Calculations on GaAlSb2 in P3m1 with DFT (PBE) yield a volume per atom of 30.1 Å^3/atom.
With DFT (PBE), we obtain for ZrGe3O8 in C222 (-2% biaxial strain in the (100) plane) a theoretical band gap of 2.70 eV.
Calculations on Ga3AlN4 in P3m1 (-1.5% uniaxial strain along [0001]) with HSE06@PBE yield a theoretical minimum direct band gap of 3.534 eV. When Ga3AlN4 (alloy, P63mc) is measured, the band gap is 3.95 eV (film, 106 nm, 300 K, spectroscopic ellipsometry).
Calculations on SiGe in P21/m (+2% (001) biaxial strain) with DFT-LDA yield a volume per atom of 21.3 Å^3/atom.
Calculations on zinc telluride (ZnTe) with PET-MAD-S 1.6 (machine-learned potential) (remark: without LO-TO splitting) yield a highest Γ-point phonon frequency of 179 cm⁻¹. Experiment gives it a highest zone-centre phonon of 177 cm⁻¹ (zinc blende, single crystal, 300 K, off-resonance Raman).
Calculations on IrNi3Ge2Si2 in Pm (+4.5% biaxial strain in the (100) plane, other dimensions held) with PET-OMat-S (machine-learned potential) yield an E_strain of 47.15 meV per atom and a mean in-plane stress (negative in compression) of 10.94 GPa.
With DFT (r2SCAN), we obtain for MnRhNiPb in F-43m a net magnetization of 1.25 μB per atom.
Calculations on Ba2SrCaTi4O12 in I4/mmm with DFT (PBE) yield a theoretical band gap of 1.91 eV.
With DFT (PBEsol), we obtain for CdZnS2 in P3m1 (+3% (0001) biaxial strain) an εzz (z normal to the (0001) plane) of -2.178 %.
With DFT (PBE), we obtain for ZrSi2O6 in C222 (+3% (001) biaxial strain) a cell length a of 5.367 angstrom, a b of 10.27 angstrom, a c lattice constant of 5.804 angstrom, a volumetric mass density of 2.526 g/cm^3, an average nearest-neighbor distance of 1.675 angstrom and a distance from oxygen to the closest atom in its first coordination shell of 1.638 angstrom.
With DFT (PBE), we obtain for tetragonal PbTiO3 in P4mm (+2.4% biaxial strain in the (100) plane, other dimensions held) a lowest zone-center optical phonon frequency (negative if imaginary) of 88.40 cm⁻¹, a mean high-frequency relative permittivity of 5.863 and a n_avg (long-wavelength limit, mean over directions) of 2.421. In the lab, unstrained PbTiO3 (P4mm) shows an electronic permittivity of 6.25 and a refractive index of 2.668 (ceramic, at 633 nm, 300 K, ellipsometry).
Calculations on a two-dimensional (2D) nanosheet of GeSb2Se2Te2 with DFT-LDA (remark: doubtful) yield a CBM depth below vacuum of 5.63 eV.
With PET-OMAD-S (machine-learned potential), we obtain for titanium dioxide (TiO2) in P3221 a volume per atom of 19.6 Å^3/atom. Experimentally, TiO2 (P42/mnm) has a volume of 10.41 Å³/atom (diffraction).
With DFT (PBE), we obtain for Pd2SeS3 in Pc (remark: doubtful: it includes the strain energy of another functional's geometry) a formation energy of -0.23 eV/atom.
Calculations on Co2Pd in P4/mmm with WC yield a D(E) averaged from about 0.2 eV below to about 0.2 eV above EF of 1.761 states/eV per atom, a mean Fermi speed of 2.305 10⁵ m/s, a spin polarisation in the vicinity of the Fermi level of -84.57 % and a maximum local spin moment of 1.972 μB.
With MACE-MPA-0 (machine-learned potential), we obtain for Nb4CN3 in Imm2 (+2.4% uniaxial strain along [010]) a volume per atom of 11.2 Å^3/atom.